Calculated properties

Task: estimate the WC result for BaMg2P2 [No. 164] (biaxial ε∥ = +0.75%, (0001) plane).
Answer: CBM effective mass 0.38 mₑ

Q: What does PET-MAD-S 1.6 (machine-learned potential) give for ordered HgSe0.8Te0.2 [No. 119]?
A: The atomic volume is 30.9 A^3/atom.

Task: estimate the revPBE+D3(BJ) result for Bi3InS3Se3 [R3m] (+2% biaxial strain in the (001) plane).
Answer: harmonic mean of the directional hole effective masses 0.635 mₑ

Task: estimate the LAK result for Pb3V2O7 [I4/mmm].
Answer: average DOS within approximately ±0.4 eV of the Fermi level 0.356 states/eV per atom

In the lab, O2Zr (phase not stated) shows a density of 5850 kg/m³.
Q: What does r2SCAN meta-GGA give for O2Zr [No. 12]?
A: The lattice parameter a is 13.27 Å, the unit-cell parameter b is 3.987 Å, the lattice constant c is 7.063 Å, the crystal density is 4.584 g/cm³, the average distance from each atom to its closest neighbor is 2.008 Å and the interaxial angle β in the conventional cell is 107.2 deg.

Task: estimate the DFT (PBE) result for ordered Ge0.875Si0.125 [No. 38].
Answer: lattice parameter a 4.056 Å, unit-cell parameter b 8.106 Å, lattice constant c 11.43 Å, crystal density 4.740 g/cm³, average distance from each atom to its closest neighbor 2.465 Å and shortest Si–neighbor distance in the first coordination shell 2.446 Å

Q: What does DFT (PBE) give for GeSiSn [No. 8] (biaxial ε∥ = -0.8%, (100) plane)?
A: The d_max from Ge to its first coordination shell is 2.679 Å and the strain component in the direction normal to (100) is 0.366 %.

Q: What does DFT (PBE) give for a sheet of SnSSe (on the lattice of WSSe)?
A: The average distance from each atom to its closest neighbor is 2.572 Å, the distance between the outermost atomic planes is 6.614 Å and the average distance from the Sn site to its 6 nearest neighbors is 2.665 Å.

Task: estimate the PBE+U result for Rb2Mn3PdO6 [R3m].
Answer: maximum local spin moment 3.750 μB

Task: estimate the MACE-MPA-0 (machine-learned potential) result for B1 CHf (biaxial ε∥ = +3%, (110) plane).
Answer: strain-induced change in total energy 40.13 meV per atom and ⟨σ∥⟩ (tension positive) 15.82 GPa

Experiment gives FePt (P4/mmm) a saturation moment per atom of 1.7 μB (magnetization).
Task: estimate the DFT (PBE) result for FePt [No. 187].
Answer: net magnetization 1.56 μ_B/atom

Q: What does RPBE give for Cs2TlNiF6 [Fm-3m]?
A: The average DOS within approximately ±0.2 eV of the Fermi level is 0.367 states/eV per atom, the degree of spin polarisation around EF is 58.40 % and the maximum local spin moment is 0.968 μB.